DFT results

formula, space group, system, theory, remark, result, measured
Al₂B₂PAs₃, Cm, -, MACE-MPA-0 (machine-learned potential), -, formation energy -0.1 eV per atom, -
ZnAl₂SiN₄, Pm, -, GW (G0W0@r²SCAN), -, calculated band gap 4.4 eV, -
tetragonal Fe₂B, I4/mcm, under 8 GPa, HSE12s, -, density of states within about 0.2 eV of the Fermi level 0.257 states/eV per atom; spin polarisation near the Fermi level -39.56 %; largest spin moment on one atom 3.223 μB, "Fe2B (tetragonal CuAl2-type, I4/mcm) at ambient pressure: ordered moment 1.9 μB (for Fe)"
intermetallic Sc₃RhNi₂, P4/mmm, -, SevenNet-l3i5 (machine-learned potential), -, elastic constant C44 28.96 GPa; Poisson's ratio (Hill average) 0.380; longitudinal speed of sound in a polycrystal 5.207 km/s; transverse speed of sound in a polycrystal 2.291 km/s; elastic Debye temperature 304.4 K, -
rubidium sodium platinum hydride (RbNaPtH₂), R3m, -, DFT-LDA, -, bulk modulus 14 GPa, -
magnesium lanthanum tin oxide (MgLa₂SnO₆), R3̄, +1.6% strain applied along the [0001] axis, DFT (PBEsol), -, "energy relative to the unstrained cell 1.986 meV/atom; uniaxial stress, positive in tension 3.087 GPa", -
Ti4RuPd, P4/mmm, -, r2SCAN meta-GGA, without LO-TO splitting, highest zone-center phonon 334 cm⁻¹, -
KSeAsS, Cc, -, MACE-MPA-0 (machine-learned potential), -, shear modulus (Hill average) 3.97 GPa; Young's modulus (Hill average) 10.54 GPa; Poisson's ratio (Hill average) 0.327; longitudinal speed of sound in a polycrystal 2.364 km/s; transverse speed of sound in a polycrystal 1.198 km/s; elastic Debye temperature 123.7 K, -
intermetallic Hf₂Mn, I4/mmm, -, r²SCAN+rVV10, -, density of states within about 0.2 eV of the Fermi level 1.125 states/eV per atom; mean Fermi velocity 2.850 10⁵ m/s, -
praseodymium ruthenium silicide (PrRuSi), P4/nmm, -, PBEsol+DMFT, -, largest lasting moment of a d shell in the paramagnet 0.000 μB; largest instantaneous moment of a d shell 1.450 μB; mass enhancement of the quasiparticles 1.046, -
PbSn3Se2S2, Cmmm, -, LAK, doubtful: the cell and its end members may not have kept one structure, energy of mixing from PbSn3Se4 and PbSn3S4 in the Cmmm structure 16.65 meV/atom, -
SnGeS₂, Pm, -, rVV10, -, volume 25 Å³ per atom, -